Simulation summary

crystal & space group & system & observed & method & remark & result \\
\hline
GeH3Cl & Cmc21 & at 3 GPa & - & HSE06+D3 & - & lowest q = 0 optical phonon frequency ν$_{opt}$ (minus sign if imaginary) 61.45 cm⁻¹ \\
PMCA copper zinc tin sulfide & - & - & Cu2ZnSnS4 (I-4): highest zone-centre phonon 352 cm⁻¹ (single crystal, polarised Raman scattering) & r2SCAN & without LO-TO splitting & top zone-centre optical mode 328 cm⁻¹ \\
NaHgSbTe$_{4}$ & No. 82 & - & - & HSE12s & - & theoretical E$_{g}$ (direct) 1.621 eV; G$_{H}$ 3.61 GPa; Young's modulus (Voigt–Reuss–Hill average) 9.81 GPa; C$_{11}$ 17.93 GPa; C$_{12}$ 7.01 GPa; C$_{13}$ 9.95 GPa \\
Ti$_{3}$MoWAl & No. 139 & - & - & EAM (force field) & doubtful: it relaxed to a cell whose proportions differ from the given one's by over 8% & bulk modulus B 143 GPa \\
InZrPd$_{2}$ & No. 123 & - & - & r2SCAN & - & N(E) within ~0.2 eV of E$_{F}$ 0.555 states/eV per atom; average v$_{F}$ 4.027 10⁵ m/s \\
AgLiZnTe$_{2}$ & No. 156 & - & - & LDA & doubtful: the gap is so narrow that the bands may be inverted & direction-averaged hole mass m$_{h}$ (harmonic mean) 0.299 m₀ \\
BaAuSi$_{3}$ & No. 107 & - & - & MACE-MPA-0 (machine-learned potential) & - & heat of formation -0.35 eV per atom \\
Ag2As & P4/nmm & - & - & PBEsol & - & N(E) within ~0.2 eV of E$_{F}$ 0.401 states/eV per atom; ħω_p (directional average) 5.795 eV; free-carrier plasma energy in the ab plane 6.114 eV; bare c-axis plasma frequency ω$_{p}$,c 5.099 eV; (ρλ)_avg over directions 11.74 10⁻¹⁶ Ω m²; product of resistivity and electron mean free path in the ab plane 10.88 10⁻¹⁶ Ω m² \\
In$_{2}$Al$_{5}$As$_{5}$P$_{2}$ & No. 160 & - & - & r2SCAN & - & theoretical E$_{g}$ (direct) 1.593 eV \\
stannite-type Cu2HgSnTe4 & - & ε_biax = +2.25% in the (001) plane & - & r2SCAN & - & theoretical band gap 0.00 eV \\
Cd$_{4}$MnSeTe$_{4}$ & No. 160 & - & - & PET-OMat-S (machine-learned potential) & not the ground state & G$_{H}$ 13.43 GPa; Young's modulus (Voigt–Reuss–Hill average) 35.93 GPa; C$_{11}$ 59.03 GPa; C$_{12}$ 28.54 GPa; C$_{13}$ 23.96 GPa; C$_{33}$ 62.28 GPa \\
YInS3 & Pnma & - & - & r2SCAN & without LO-TO splitting & top zone-centre optical mode 332 cm⁻¹ \\
Cs$_{2}$H$_{2}$FCl$_{3}$ & No. 42 & -2.4% uniaxial deformation along [100] & - & PET-OMat-S (machine-learned potential) & - & ΔE vs. the undeformed cell 0.701 meV/atom; longitudinal stress in uniaxial tension (+) or compression (−) -0.337 GPa \\
CsKPdGe2 & P-6m2, no. 187 & ε_biax = +2% in the (10-10) plane & - & PET-OMAD-S (machine-learned potential) & - & V/N 41.6 Å³/atom \\
Y2ZnIn & P4/mmm & -1.2% uniaxial strain along [001] & - & HSE06 & - & N(E) within ~0.2 eV of E$_{F}$ 0.506 states/eV per atom; average v$_{F}$ 4.751 10⁵ m/s; ΔE vs. the undeformed cell 0.855 meV/atom; longitudinal stress in uniaxial tension (+) or compression (−) -0.926 GPa \\
fluorite-type lutetium dihydride & No. 225 & [001]–[110] shear strain: +1.5% & unstrained LuH2 (Fm-3m): highest zone-centre phonon 1200 cm⁻¹ (powder, Raman spectroscopy) & r2SCAN & without LO-TO splitting & top zone-centre optical mode 1224 cm⁻¹ \\